DFT results

Measurements on unstrained RuO2 (P42/mnm) find a volume of 10.45 Å³/atom (diffraction). When rutile RuO2 ((001)-plane biaxial strain: -1.2%) is calculated with PET-MAD-S 1.6 (machine-learned potential), the volume is 10 Å³/atom.
When ordered Hf0.25Zr0.75O2 (P-4m2) (uniaxial strain ∥ [110]: -1%) is calculated with PET-MAD-S 1.6 (machine-learned potential), the energy relative to the unstrained cell is 1.478 meV/atom and the uniaxial stress, positive in tension is -4.239 GPa.
When K2SbNbO6 (Pmm2) is calculated with DFT-PBEsol, the formation energy is -2.1 eV/atom.
When Sc5InN6 (Cmmm) ((100)-plane biaxial strain: +1%) is calculated with DFT-r2SCAN, the electron effective mass is 0.31 m_e.
When Li2FeTe2 (P-4m2) (AFM stacking of FM (100) layers) is calculated with DFT-PBE, the magnetic moment is 0.0 μB/atom.
When PbSi3C3Sn (P3m1) ((0001)-plane biaxial strain: +1.6%) is calculated with rev-vdW-DF2, the energy relative to the unstrained cell is 8.852 meV/atom and the mean in-plane stress, positive in tension is 5.708 GPa.
When Co3V2Si4 (P-3m1) is calculated with DFT-PBEsol, the formation energy is -0.4 eV/atom.
When NaSbSe2 (R-3m) is calculated with DFT-r2SCAN, the bulk modulus is 40 GPa.